Q: What does HSE06 give for chalcopyrite zinc germanium arsenide in I4̄2d?
A: The C33 is 108 GPa, the C44 is 56.2 GPa and the C66 is 54.5 GPa.

Task: estimate the HSE06, corrected for spin-orbit coupling result for Rb₃Ta₂AsS₁₁ in Cc.
Answer: enthalpy of formation -0.94 eV per atom

Q: What does HSEsol give for TiCoSn in F-43m?
A: The enthalpy of formation is -0.27 eV per atom.

Experiment gives TaCl4 (C2/m) a formation enthalpy of -705 kJ/mol (monoclinic, 298 K).
Q: What does HSEsol give for tantalum tetrachloride (TaCl₄) in C2/m?
A: The enthalpy of formation is -1.47 eV per atom.

Q: What does LAK give for olivine lithium nickel phosphate (remark: in its own antiferromagnetic order)?
A: The magnetic moment per atom is 0.00 μB per atom.

Q: What does RPBE give for LuCo₃B₂ in P6/mmm?
A: The enthalpy of formation is -0.48 eV per atom.

Experimentally, Y3Al5O12 (Ia-3d) has a refractive index of 1.82 (garnet, cubic, at 1064 nm).
Task: estimate the r²SCAN result for yttrium aluminum garnet (YAG) (remark: of the electrons alone, at long wavelengths).
Answer: refr. index 1.84 and birefringence δ 0.000

Q: What does rVV10 give for Li₃Al₂ in R3̄m?
A: The average volume per atom is 16.0 Å^3/atom.

Task: estimate the HSE06 result for AuCu3-type LuPt₃.
Answer: magnetic moment per atom 0.14 μB per atom

When CrB2 (P6/mmm) is measured, a = 2.969, c = 3.066 Å (θ, AlB2 type).
Q: What does r²SCAN+D4 give for AlB2-type chromium diboride in P6/mmm?
A: The lattice constant a is 2.955 Å and the length of lattice vector c is 3.062 Å.

In experiments on ZnMn2O4 (I41/amd), the volume is 10.80 Å³/atom (diffraction).
Q: What does revPBE+D3 give for ZnMn2O4 in I41/amd?
A: The average volume per atom is 10.9 Å^3/atom.

Q: What does HSE06 give for In4(P2S6)3 in P21/c?
A: The enthalpy of formation is -0.44 eV per atom.

Task: estimate the optB88-vdW result for zinc-blende beryllium sulfide in F4̄3m.
Answer: average volume per atom 14.4 Å^3/atom

Q: What does AM05 give for cubic perovskite rubidium cobalt fluoride (remark: the highest polar mode's; the same as its TO mode, since it is a metal in this method)?
A: The long-wavelength LO phonon frequency ωLO is 356 cm-1.

Task: estimate the LAK result for lithium oxide (Li₂O) in Fm3̄m (at the r2SCAN geometry).
Answer: computed minimum direct band gap 6.50 eV

In experiments on CsSmGeSe4 (P212121), the band gap is 2.2 eV (orthorhombic).
Q: What does mBJ give for CsSmGeSe₄ in P2₁2₁2₁ (after r2SCAN+rVV10 structural relaxation) (remark: 4f levels left out)?
A: The computed minimum direct band gap is 2.48 eV.